Calculated properties

compound & symmetry & system & experimental value & theory & remark & result \\
\hline
monoclinic Ba$_{2}$BiTaO$_{6}$ & - & point defect Ru$_{Ta}$, 1 out of 4 & Ba2BiTaO6 (R-3): band gap 3.2 eV (film, 40 nm, optical absorption) & DFT (PBEsol) & doubtful & computed largest gap near E$_{F}$ 0.740 eV \\
orthorhombic Li$_{2}$MgBr$_{4}$ & Cmmm & point defect I$_{Br}$ (5-fold site), with 3.12% iodine & - & hybrid DFT (HSE06) & - & unit-cell parameter a 7.881 Å; b-axis length 11.06 Å; cell length c 3.877 Å; average distance from the dopant site to its 5 nearest neighbors 2.877 Å; ΔV$_{atom}$/V$_{atom}$ 1.122 % \\
monoclinic CsRb$_{4}$F$_{5}$ & C2/m & point defect Cs$_{Rb}^{0}$ (site 2 of 2), 30-atom supercell, elemental reference states & - & DFT (PBEsol) & - & ΔE$_{f}$ 0.04 eV \\
tetragonal NbW$_{2}$Mo$_{5}$ & I4/mmm & - & - & rev-vdW-DF2 & - & DOS within ~0.4 eV of E$_{F}$ 0.508 states/eV per atom \\
tetragonal yttrium digermanate (Y$_{2}$Ge$_{2}$O$_{7}$) & P4$_{3}$2$_{1}$2 & - & - & hybrid DFT (HSE06) & - & computed E$_{gap}$ 5.87 eV \\
Zn2SiO4-V & Imma & Cu substituting for Zn (site 2 of 3), 1 in 8 & - & BEEF-vdW & - & cell spin magnetic moment 0.999 μB; largest local magnetic moment (spin contribution) 0.619 μB \\
monoclinic BaAg$_{2}$SiSTe$_{3}$ & Cm & point defect Ge$_{Si}$, 1 out of 4 & - & DFT (r2SCAN) & - & substitution energy E$_{sub}$ 0.43 eV \\
NbMoSe4 & - & sheet & - & r2SCAN+D3(BJ)-ATM & - & DOS within ~0.4 eV of E$_{F}$ 0.509 states/eV per atom \\
NbRu3 & I4/mmm & (100) surface, 3.8 Å film & - & DFT (r2SCAN) & - & DOS within ~0.2 eV of E$_{F}$ 1.629 states/eV per atom \\
rhombohedral Sc$_{7}$NiBr$_{12}$ & R$\bar{3}$ & - & - & PBEsol0 & doubtful & computed largest gap near E$_{F}$ 1.802 eV \\
trigonal RhAuSn$_{2}$ & P$\bar{3}$m1 & - & - & PET-OMAD-S (machine-learned potential) & - & min. optical phonon freq. at Γ (imag. as negative) 85.61 cm-1 \\
monoclinic Ni$_{3}$Te$_{2}$Se$_{4}$ & C2/m & (1 1 0) surface, film thickness 7.2 Å & - & SOGGA & - & work function φ 5.14 eV \\
orthorhombic TiCu$_{4}$ & Pnma & (0 0 1) surface, film thickness 19.2 Å & - & r2SCAN+rVV10 & - & specific surface energy 2.34 J m⁻² \\
orthorhombic MgBe$_{5}$NiO$_{8}$ & Immm & - & - & hybrid DFT (HSE06) & - & average distance d$_{avg}$ from Be to the 6 nearest atoms 1.864 Å \\
tetragonal AgSn$_{2}$ & I4/mmm & point defect V$_{Sn}^{0}$, in the silver-rich limit, using a cell of 27 atoms & - & DFT (PBEsol) & - & ΔE$_{f}$ 0.66 eV \\
Mn5Co & Cmmm & (100) surface, 3.5 Å film & - & HSE03 & - & work function φ 3.43 eV \\